Calculated properties

Task: estimate the r2SCAN result for NbTaLi2O6 [R3, no. 146].
Answer: V/N 11 Å³ per atom

Task: estimate the EAM (force field) result for Al2CuTi2 [I4mm, no. 107] (remark: doubtful: it relaxed to a cell whose proportions differ from the given one's by over 8%).
Answer: V/N 16 Å³ per atom

Q: What does SevenNet-0 (machine-learned potential) give for CrIrCoSn [F-43m]?
A: The V/N is 15 Å³ per atom.

Q: What does EAM (force field) give for PtW3 [Pm-3n, no. 223] ((001) biaxial strain, ε = +2%)?
A: The V/N is 17 Å³ per atom.

Q: What does SevenNet-l3i5 (machine-learned potential) give for YLu3Cu4C4 [Fmm2]?
A: The V/N is 15 Å³ per atom.

Q: What does PBEsol give for InPF6 [R-3, no. 148]?
A: The V/N is 15 Å³ per atom.

Q: What does PBEsol give for PbLi2I4 [Imma, no. 74]?
A: The V/N is 34 Å³ per atom.

Q: What does PBEsol give for Ni3VSe4 [P-42m, no. 111] ((001) biaxial strain, ε = -1%)?
A: The V/N is 18 Å³ per atom.

Q: What does r2SCAN give for Hf3Si2GeN8 [Cm, no. 8] (at 10 gigapascals)?
A: The V/N is 11 Å³ per atom.

Task: estimate the r2SCAN result for W5Al4 [I4/mmm, no. 139].
Answer: V/N 16 Å³ per atom

Task: estimate the HSE06 result for NiCo3Ti4 [Amm2, no. 38].
Answer: V/N 13 Å³ per atom

Task: estimate the SevenNet-l3i5 (machine-learned potential) result for Zn2Cu2Co2ZrHf [P-4m2, no. 115].
Answer: V/N 14 Å³ per atom

Task: estimate the HSE06 result for B2 AlIr (+1.5% uniaxial strain parallel to [001]).
Answer: V/N 13 Å³ per atom

Task: estimate the r2SCAN result for PbCu6 [R-3m, no. 166].
Answer: V/N 14 Å³ per atom

As measured, CF4 (C2/c) at ambient pressure has a volume of 13.32 Å³/atom (diffraction).
Q: What does LDA give for alpha-CF4 [C2/c] (at 6 GPa)?
A: The V/N is 9 Å³ per atom.

Q: What does HSE06 give for ErZrCo2 [Fm-3m]?
A: The V/N is 18 Å³ per atom.

Q: What does PBEsol give for Hf2Ca3S7 [I4/mmm, no. 139]?
A: The V/N is 23 Å³ per atom.

Q: What does PBEsol give for MnIr3Al2 [P-3m1] (at 10 GPa)?
A: The V/N is 13 Å³ per atom.

Q: What does PET-OMat-S+D3(BJ) (machine-learned potential) give for AuS2I [C2221]?
A: The V/N is 28 Å³ per atom.

Q: What does PET-MAD-S 1.6 (machine-learned potential) give for Ga7N3As3Sb [Imm2] (-1% uniaxial strain along [100])?
A: The V/N is 18 Å³ per atom.

Q: What does PBEsol give for InTlF6 [P3]?
A: The V/N is 15 Å³ per atom.

Q: What does r2SCAN give for Ir8Ni [I4/mmm] (+0.75% uniaxial strain along [100])?
A: The V/N is 14 Å³ per atom.

Q: What does PBEsol give for TiCoIrPt [P4222]?
A: The V/N is 14 Å³ per atom.

Q: What does r2SCAN+D3(BJ) give for Mg3Sn2ZnO6 [P4mm] (at 6 GPa)?
A: The V/N is 13 Å³ per atom.